DFT results

* coesite (SiO₂) [C2/c, No. 15], under biaxial strain of +1% in the (010) plane, other dimensions fixed: DFT-PBEsol (remark: without LO-TO splitting) highest phonon wavenumber at q = 0 (without LO–TO splitting) 1178 cm^-1; vs experiment: unstrained SiO2 (P42/mnm): highest zone-centre phonon 966.2 cm⁻¹ (Raman)